Si2As3PO14 (P1), -1% biaxial strain in the (001) plane
functional: PBEsol
average volume per atom: 10 Å^3/atom

ScGe2SbTe5 (#156)
functional: rev-vdW-DF2
average volume per atom: 29 Å^3/atom

2H-SiC (#186), ε_biax = +0.75% in the (0001) plane
functional: PBEsol
average volume per atom: 10 Å^3/atom
expt.: unstrained SiC (P63mc): volume = 10.34 Å³/atom (diffraction)

ordered Ga0.5Al0.5N (#160)
functional: MACE-MPA-0 (machine-learned potential)
average volume per atom: 11 Å^3/atom